DFT results

lanthanum fluorosulfide [P6$_3$/mmc, No. 194] by HISS+SOC => computed smallest direct gap 3.340 eV [expt.: LaSF (tetragonal, PbFCl type, P4/nmm): optical gap = 3.0 eV (diffuse reflectance)]
CaClI [C2/m], at 2 GPa by HSE06+D3 => longest distance from I to its first shell of neighbours 3.099 Å, change in volume -11.39 %
Ni$_9$FeMn$_2$ [P-3m1, No. 164] by r2SCAN meta-GGA => volume 11.1 Å³ per atom
AuYSi [P6$_3$mc, No. 186] by r2SCAN meta-GGA => volume 20.7 Å³ per atom [expt.: volume = 20.03 Å³/atom (diffraction)]
cobalt distannide [I4/mcm, No. 140] by r2SCAN meta-GGA (remark: without LO-TO splitting) => top optical phonon 226 cm⁻¹
aluminum arsenate [I-4, No. 82] by HSE06+BSE => binding energy of the lowest direct exciton 1.907 eV, energy of the lowest bright exciton 5.496 eV, refractive index at 589 nm with excitons 1.593 [expt.: AlAsO4 (trigonal, P3121): refractive index = 1.596 (at 589.6 nm)]
ZnHg$_2$CdTe$_4$ [P-4m2, No. 115], +2% biaxial strain parallel to (110) by DFT (PBEsol) => energy relative to the unstrained cell 3.273 meV/atom, mean in-plane stress, positive in tension 0.819 GPa
W2GeSi3 [P4/nmm] by r2SCAN+D3(BJ)-ATM+SOC => energy of formation -0.20 eV per atom